Calculated properties

Compound & Symmetry & Case & experiment & Theory & Remark & Result \\
\hline
MnCo$_2$NiB$_4$ & Pm & - & - & MACE-MPA-0 (machine-learned potential) & - & shear modulus (Hill average) 124.3 GPa; Young's modulus (Hill average) 317.5 GPa; Poisson's ratio (Hill average) 0.277; longitudinal speed of sound in a polycrystal 7.473 km/s; transverse speed of sound in a polycrystal 4.148 km/s; elastic Debye temperature 690.8 K \\
Co$_2$PtNi$_2$ & R3m & biaxially strained by +2.4% in the (0001) plane & - & LDA (VWN) & - & density of states within about 0.2 eV of the Fermi level 1.304 states/eV per atom; spin polarisation near the Fermi level -73.17 %; largest spin moment on one atom 1.776 μB \\
berthierite (FeSb$_2$S$_4$) & - & uniaxial strain ε = -0.8% along [100] & unstrained FeSb2S4 (Pnma): volume 21.77 Å³/atom (diffraction) & PBEsol & doubtful & volume 18.8 Å³/atom \\
AlB2-type TaB$_2$ & - & at 6 gigapascals & TaB2 (P6/mmm) at ambient pressure: volume 8.93 Å³/atom (diffraction) & PBE & - & volume 9.0 Å³/atom \\